Compound & Symmetry & Case & expt. & Theory & Remark & Result \\
\hline
(1 0 1)-oriented Cu$_4$Ni$_2$Ca surface & I4/mmm, #139 & 11.3 Å slab & - & HISS & - & E$_{vac}$ − E$_F$ 4.37 eV \\
AlZn$_4$Au$_3$Y$_2$ & P$\bar{4}$m2, #115 & Ag$_\text{Zn}$ (site 3 of 3), 1 in every 16 substituted & - & hybrid DFT (HSE06) & doubtful: it includes the strain energy of another functional's geometry & substitution energy E$_{sub}$ 0.50 eV \\
(10$\bar{1}$0)-oriented Ga$_2$Pd$_2$ScLa surface & P$\bar{3}$m1, #164 & 7.7 Å slab & - & BLYP & - & E$_{vac}$ − E$_F$ 3.37 eV \\
Au$_4$CuPd$_3$ & Cmmm, #65 & - & - & EAM (force field) & - & G$_{Hill}$ 39.03 GPa; Hill-averaged Young's modulus 108.8 GPa; ω$_{max}$(Γ) of the simulation cell 172.7 1/cm; mixing energy relative to Pd$_3$Cu$_5$ and Pd$_3$Au$_5$ in the Cmmm structure -36.91 meV atom⁻¹; Poisson's ratio from the Hill-averaged bulk and shear moduli 0.393; longitudinal wave speed c$_L$ in a polycrystal 3.761 km/s \\
(11$\bar{2}$0)-oriented RuVBaO$_6$ surface & P312, #149 & 7.7 Å slab & - & DFT (r2SCAN) & not the ground state & largest local magnetic moment (spin contribution) 1.230 Bohr magnetons \\
tetragonal YC$_2$ & - & O$_\text{C}$, 1 in every 16 substituted & - & hybrid DFT (HSE06) & - & electronic density of states near the Fermi level (within about 0.4 eV) 0.207 states/eV per atom \\
(0 1 0)-oriented Ca$_2$PF surface & Pmmn, #59 & 4.2 Å slab & - & TASK & - & conduction band minimum below the vacuum level 0.44 eV \\
AlAu$_2$Ca & Pnma, #62 & Zn$_\text{Al}$, 1 in every 8 substituted & - & DFT-PBEsol & - & electronic density of states near the Fermi level (within about 0.4 eV) 0.354 states/eV per atom \\
CuSrO$_6$I & P312, #149 & H$_\text{i}^{×}$, simulation box of 27 atoms & - & r²SCAN+D3(BJ)-ATM & doubtful & calculated widest gap in the density of states around E$_F$ 0.735 eV \\
CsICl$_6$ & R$\bar{3}$m, #166 & S$_\text{Cl}$, 1 in every 24 substituted & - & DFT (r2SCAN) & - & total magnetization of the cell 1 Bohr magnetons; largest local magnetic moment (spin contribution) 0.717 Bohr magnetons \\
Zn$_3$K$_2$O$_4$ & C2/c, #15 & H$_\text{i}^{×}$, simulation box of 36 atoms & - & DFT (r2SCAN) & - & max. displacement of host atoms 0.716 Å \\
(1 1 0)-oriented Ag$_5$ZrMg$_4$ surface & P4/mmm, #123 & 8.9 Å slab & - & AM05 & doubtful & electronic density of states near the Fermi level (within about 0.2 eV) 0.603 states/eV per atom \\
In8Te2Se3S3 & Pm & Ge substituting for In (site 3 of 8), 1 in 16 & - & rVV10 & doubtful: the moment doesn't fit the electron count, so bands are partly filled on this k-mesh & total magnetization of the cell 0.623 Bohr magnetons; largest local magnetic moment (spin contribution) 0.067 Bohr magnetons \\
(0 1 0)-oriented Pb$_6$S$_2$SeTe$_3$ surface & C2/m, #12 & 19.7 Å slab & - & vdW-DF2 & doubtful: it includes the strain energy of another functional's geometry & surface energy per unit area 0.35 J/m2 \\
SrNi2Si & Pmmn & (100) surface, 4.0 Å film & - & HSE12s & doubtful: it includes the strain energy of another functional's geometry & surface energy per unit area 1.23 J/m2 \\
MnFeAl2 & I-4m2 & - & - & PBEsol+DMFT & - & maximum long-time d-shell magnetic moment in the paramagnetic phase 2.703 Bohr magnetons; largest unscreened (instantaneous) d-shell local moment 3.057 Bohr magnetons \\
Mo$_2$Hg$_2$O$_7$ & P$\bar{1}$, #2 & K$_\text{Hg}$ (site 2 of 2), 1 in every 8 substituted & - & hybrid DFT (HSE06) & - & ⟨d$_{NN}$⟩ at the dopant site 2.707 Å; lattice volume change on a per-atom basis 1.006 % \\
FeLa & P6$_3$/mmc, #194 & Vac$_\text{Fe}^{×}$ (site 1 of 2), simulation box of 32 atoms & - & PBEsol+DMFT & - & maximum long-time d-shell magnetic moment in the paramagnetic phase 1.132 Bohr magnetons; largest unscreened (instantaneous) d-shell local moment 2.091 Bohr magnetons \\
zircon-type ZrSiO$_4$ & - & W$_\text{Si}$, 1 in every 6 substituted & undoped ZrSiO4 (I41/amd): band gap = 7.1 eV (estimate from synchrotron-excited luminescence spectra) & DFT (LDA) & - & calculated widest gap in the density of states around E$_F$ 3.068 eV; calculated HOMO-LUMO energy gap ΔE$_{HL}$ 0.349 eV \\
(1 1 0)-oriented ZnCoHfSc surface & P4mm, #99 & 9.0 Å slab & - & DFT (r2SCAN) & - & E$_{vac}$ − E$_F$ 3.97 eV \\
(1 0 1)-oriented CoSc$_4$ surface & I4/m, #87 & 8.9 Å slab & - & PET-OMat-S (machine-learned potential) & - & surface energy per unit area 1.33 J/m2 \\
(0 0 1)-oriented V$_2$TaN surface & C2/m, #12 & 5.6 Å slab & - & PBEsol+SOC & - & surface energy per unit area 3.72 J/m2 \\
Al$_6$CoSi$_2$ & P31m, #157 & In$_\text{Si}$, 1 in every 12 substituted & - & PET-OMat-S (machine-learned potential) & - & substitution energy E$_{sub}$ 0.73 eV \\
Sc2Pd & Fd-3m & Mg substituting for Sc (14-fold site), 1 in 16 & - & DFT-PBEsol & - & calculated HOMO-LUMO energy gap ΔE$_{HL}$ 0.000 eV \\